formula  symmetry  system  functional  remark  result  observed
SrCaNi$_{2}$Zn  Imm2  with the lattice vectors of SrCaPd$_{2}$Zn  HSE06  -  calculated band gap 0.00 eV  -
barium hexafluorosilicate (BaSiF$_{6}$)  Fm$\bar{3}$m  (001) in-plane biaxial strain of +4.5%  HISS  -  calculated band gap 9.67 eV  -
Ti$_{3}$Si  I4/mmm  -  PBEsol  -  atomic volume 15.2 Å^3/atom  -
MnS2  Pa-3  -  HSE06  -  largest on-site spin moment 1.062 μB  MnS2 (pyrite, Pa-3): ordered moment 5 μB (for Mn)
hexagonal diamond silicon  P6$_{3}$/mmc  (11$\bar{2}$0) in-plane biaxial strain of -1%  r2SCAN  -  atomic volume 19.9 Å^3/atom  unstrained Si (Fd-3m): volume 20.02 Å³/atom (diffraction)
Rb$_{2}$Na$_{2}$HfTe$_{4}$  C222  -  r²SCAN+D3(BJ)  without LO-TO splitting  highest Γ-point phonon frequency 236 1/cm  -
Nb$_{2}$CrMn  Fm$\bar{3}$m  -  SCAN+rVV10  -  density of states within about 0.2 eV of the Fermi energy 0.817 states/eV per atom; Fermi-surface average of v$_{F}$ 4.145 10⁵ m/s  -
L12 TaRh$_{3}$  Pm$\bar{3}$m  -2.4% uniaxial strain parallel to [110]  r2SCAN  -  minimum optical phonon frequency ω$_{min}$ at the Γ point (imaginary modes negative) 123.5 1/cm  -
MgZn$_{3}$S$_{2}$Te$_{2}$  R3m  with the lattice vectors of CdZn$_{3}$S$_{2}$Te$_{2}$  r2SCAN  -  mean nearest-neighbour (NN) spacing 2.468 Å; avg. NN distance at the Mg site (4 neighbors) 2.719 Å  -
SrNi2Al  R-3m  -  HSE06  -  elastic stiffness c13 27.03 GPa; elastic stiffness c33 99.45 GPa; elastic stiffness c44 16.55 GPa; ν$_{VRH}$ 0.316; speed of sound (longitudinal, polycrystalline) 4.604 km s⁻¹; isotropic aggregate V$_{S}$ 2.390 km s⁻¹  -
NbOIBr2  C2  -  LDA  -  calculated band gap 1.20 eV  -
WNi$_{3}$In$_{2}$  P4/mmm  -  r2SCAN  -  mass per unit volume 11.37 g cm⁻³; mean nearest-neighbour (NN) spacing 2.650 Å; cell parameter a 2.894 Å; unit cell dimension c 10.28 Å; avg. NN distance at the In site (12 neighbors) 2.766 Å  -